We ran DD-PBE0 on tantalum tetrachloride (C2/m) and found that its calculated width of the largest electronic gap close to E$_{F}$ is 2.898 eV and its calculated energy gap between occupied and unoccupied states is 2.898 eV.
When Cl incorporated on the Se sublattice (next to 1 Cr, 3 Na and 2 Sc) in monoclinic Na2ScCrSe4 (P2/m) (1 in 16) is calculated with DD-r²SCANH (remark: doubtful), the calculated width of the largest electronic gap close to E$_{F}$ is 1.023 eV.
Measurements on BiNbO4 (P-1) find a band gap of 3.36 eV (powder, diffuse reflectance). We ran hybrid DFT (HSE06) on β-bismuth niobate and found that its calculated width of the largest electronic gap close to E$_{F}$ is 3.960 eV and its calculated energy gap between occupied and unoccupied states is 3.960 eV.
We ran hybrid DFT (HSE06) on neutral interstitial sulfur (S$_\text{i}$) in LaAuS$_{2}$ (Pc) (32-site supercell) and found that its calculated width of the largest electronic gap close to E$_{F}$ is 2.712 eV and its calculated energy gap between occupied and unoccupied states is 2.712 eV.
We ran r²SCAN+rVV10 on Mg$_{11}$ScB$_{4}$N$_{12}$ (Cm) (pair in the close arrangement) and found that its calculated width of the largest electronic gap close to E$_{F}$ is 1.174 eV and its calculated energy gap between occupied and unoccupied states is 1.174 eV.
We ran DFT (LDA) on a sulfur dopant on a nitrogen site (S$_\text{N}$) (next to 2 Sc and 4 Y) in Y$_{3}$Sc$_{2}$InN$_{6}$ (P2/m) (substitution level 1/12) and found that its calculated width of the largest electronic gap close to E$_{F}$ is 0.266 eV and its calculated energy gap between occupied and unoccupied states is 0.000 eV.
In experiments on Ga2Te5 (I4/m), the smallest direct gap is 1.36 eV (film, optical absorption corrected for scattering). We ran hybrid DFT (HSE06) on digallium pentatelluride (I4/m) and found that its calculated width of the largest electronic gap close to E$_{F}$ is 1.633 eV and its calculated energy gap between occupied and unoccupied states is 1.633 eV.
We ran hybrid DFT (HSE06) on a neutral neptunium-site vacancy (V$_\text{Np}$) in BaNpP$_{2}$O$_{8}$ (C2/c) (48-site supercell) (remark: doubtful) and found that its calculated width of the largest electronic gap close to E$_{F}$ is 1.381 eV.
When a neutral Ge-on-Si antisite (site 1 of 4) in Ge2Si (Cm) (72-atom cell) is calculated with r²SCAN+rVV10, the calculated width of the largest electronic gap close to E$_{F}$ is 0.406 eV and the calculated energy gap between occupied and unoccupied states is 0.406 eV.
As measured, SiO2 (phase not stated) has a band gap of 9.1 eV (298 K). When α-cristobalite silicon dioxide (P4$_{1}$2$_{1}$2) is calculated with DD-PBE0, the calculated width of the largest electronic gap close to E$_{F}$ is 10.41 eV and the calculated energy gap between occupied and unoccupied states is 10.41 eV.
We ran HSE06+D3(BJ) on Mg substituting for In in InSiTe3 (P-31m) (1 in 6) and found that its calculated width of the largest electronic gap close to E$_{F}$ is 0.931 eV and its calculated energy gap between occupied and unoccupied states is 0.000 eV.
When a silicon dopant on a boron site (Si$_\text{B}$) (site 2 of 4) in Ga$_{3}$AlB$_{4}$N$_{8}$ (P3m1) (25% Si-doped) is calculated with vdW-DF-cx (remark: doubtful), the calculated width of the largest electronic gap close to E$_{F}$ is 2.007 eV.
When undoped GeO2 (rutile, P42/mnm) is measured, the band gap is 4.68 eV. When Mo substituting for Ge in rutile GeO2 (P42/mnm) (1 in 8) is calculated with DFT (LDA) (remark: doubtful: the moment doesn't fit the electron count, so bands are partly filled on this k-mesh), the calculated width of the largest electronic gap close to E$_{F}$ is 1.213 eV and the calculated energy gap between occupied and unoccupied states is 0.000 eV.
When a carbon dopant on a nitrogen site (C$_\text{N}$) (next to 2 Al, 1 Ga and 3 Sc) in Sc$_{2}$Ga$_{3}$AlN$_{6}$ (C2/m) (substitution level 1/18) is calculated with r²SCAN+SOC, the calculated width of the largest electronic gap close to E$_{F}$ is 1.764 eV and the calculated energy gap between occupied and unoccupied states is 0.000 eV.
We ran DFT-PBEsol on Re substituting for Mn in K2MnCl4Br2 (I4/mmm) (1 in 4) and found that its calculated width of the largest electronic gap close to E$_{F}$ is 0.675 eV and its calculated energy gap between occupied and unoccupied states is 0.130 eV.
We ran DFT (LDA) on a neutral gallium-site vacancy (V$_\text{Ga}$) (site 1 of 8) in Ga$_{8}$P$_{5}$As$_{3}$ (P1) (32-site supercell) and found that its calculated width of the largest electronic gap close to E$_{F}$ is 0.854 eV and its calculated energy gap between occupied and unoccupied states is 0.000 eV.
As measured, undoped Gd2O3 (Ia-3) has a band gap of 5.2 eV. When a lutetium dopant on a gadolinium site (Lu$_\text{Gd}$) (site 1 of 2) in cubic gadolinium(III) oxide (substitution level 1/16) is calculated with B3LYP, the calculated width of the largest electronic gap close to E$_{F}$ is 5.439 eV, the calculated energy gap between occupied and unoccupied states is 5.439 eV, the total magnetic moment per cell is 105 Bohr magnetons and the largest on-site spin moment is 6.914 Bohr magnetons.
In experiments on undoped FeSi (cubic, P213), the band gap is 0.06 eV (approximate, below 100 K; gap closes at higher temperature). We ran r²SCAN+rVV10 on a cadmium dopant on an iron site (Cd$_\text{Fe}$) in ε-iron monosilicide (substitution level 1/32) and found that its calculated width of the largest electronic gap close to E$_{F}$ is 0.226 eV and its calculated energy gap between occupied and unoccupied states is 0.226 eV.
When a gold dopant on a mercury site (Au$_\text{Hg}$) in Rb$_{6}$HgS$_{4}$ (P6$_{3}$mc) (substitution level 1/4) is calculated with hybrid DFT (HSE06), the calculated width of the largest electronic gap close to E$_{F}$ is 1.140 eV, the calculated energy gap between occupied and unoccupied states is 0.746 eV, the total magnetic moment per cell is 1 Bohr magnetons and the largest on-site spin moment is 0.273 Bohr magnetons.
We ran DFT (r2SCAN) on In$_{2}$Ga$_{5}$P$_{2}$As$_{5}$ (P1) and found that its calculated width of the largest electronic gap close to E$_{F}$ is 0.885 eV and its calculated energy gap between occupied and unoccupied states is 0.885 eV.
We ran HSEsol on a sheet of PbSnSe$_{2}$ and found that its calculated width of the largest electronic gap close to E$_{F}$ is 1.248 eV and its calculated energy gap between occupied and unoccupied states is 1.248 eV.
In the lab, undoped BaZnOS (orthorhombic) shows a band gap of 3.9 eV. We ran hybrid DFT (HSE06) on a neutral Ba vacancy in BaZnOS (Pca21) (32-atom cell) and found that its calculated width of the largest electronic gap close to E$_{F}$ is 1.734 eV, its total magnetic moment per cell is 2 Bohr magnetons and its largest on-site spin moment is 0.461 Bohr magnetons.
We ran hybrid DFT (HSE06) on a cadmium dopant on an antimony site (Cd$_\text{Sb}$) in AuSbS$_{2}$ (P$\bar{1}$) (substitution level 1/8) and found that its calculated width of the largest electronic gap close to E$_{F}$ is 1.340 eV and its calculated energy gap between occupied and unoccupied states is 0.000 eV.
When a neutral selenium-site vacancy (V$_\text{Se}$) in BeCdSe$_{2}$ (P$\bar{4}$m2) (32-site supercell) is calculated with DFT (r2SCAN), the calculated width of the largest electronic gap close to E$_{F}$ is 2.142 eV and the calculated energy gap between occupied and unoccupied states is 2.142 eV.
When a neutral sulfur-site vacancy (V$_\text{S}$) in In$_{4}$Se$_{3}$S (Pm) (32-site supercell) is calculated with HSE06+D3(BJ), the calculated width of the largest electronic gap close to E$_{F}$ is 1.093 eV and the calculated energy gap between occupied and unoccupied states is 1.093 eV.
When a bromine dopant on a selenium site (Br$_\text{Se}$) (site 4 of 4) in KLaGeSe$_{4}$ (P2$_{1}$) (substitution level 1/16) is calculated with hybrid DFT (HSE06), the calculated width of the largest electronic gap close to E$_{F}$ is 1.882 eV and the calculated energy gap between occupied and unoccupied states is 0.000 eV.
When SnGeSi2O8 (P2/m) is calculated with DD-r²SCANH, the calculated width of the largest electronic gap close to E$_{F}$ is 6.070 eV and the calculated energy gap between occupied and unoccupied states is 6.070 eV.
As measured, MgZn2O3 (alloy, P63mc) has a band gap of 3.99 eV (film, optical transmission). We ran hybrid DFT (HSE06) on a neutral hydrogen interstitial (H$_\text{i}$) in MgZn$_{2}$O$_{3}$ (P$\bar{3}$m1) (48-site supercell) and found that its calculated width of the largest electronic gap close to E$_{F}$ is 2.921 eV and its calculated energy gap between occupied and unoccupied states is 0.000 eV.
Measurements on undoped Ga2Se3 (β, Cc) find a band gap of 1.98 eV (300 K, indirect, optical absorption). We ran hybrid DFT (HSE06) on a chlorine dopant on a selenium site (Cl$_\text{Se}$) (site 2 of 3) in beta-digallium triselenide (Cc) (substitution level 1/30) and found that its calculated width of the largest electronic gap close to E$_{F}$ is 1.946 eV and its calculated energy gap between occupied and unoccupied states is 0.000 eV.
When a lead dopant on an aluminum site (Pb$_\text{Al}$) (4-fold site) in Al$_{4}$TiO$_{8}$ (C2/m) (substitution level 1/12) is calculated with GW (G0W0@r²SCAN) (remark: doubtful), the calculated width of the largest electronic gap close to E$_{F}$ is 1.888 eV.
When a nitrogen dopant on an oxygen site (N$_\text{O}$) (4-fold site) in ScHf$_{2}$NbO$_{8}$ (C2) (substitution level 1/16) is calculated with DFT-PBEsol, the calculated width of the largest electronic gap close to E$_{F}$ is 2.250 eV and the calculated energy gap between occupied and unoccupied states is 0.302 eV.
Experiment gives undoped Cd4GeSe6 (Cc) a band gap of 1.77 eV (single crystal, direct, photocurrent quantum yield spectra). When Ga substituting for Cd (site 2 of 4) in Cd4GeSe6 (Cc) (1 in 16) is calculated with hybrid DFT (HSE06), the calculated width of the largest electronic gap close to E$_{F}$ is 1.342 eV and the calculated energy gap between occupied and unoccupied states is 0.000 eV.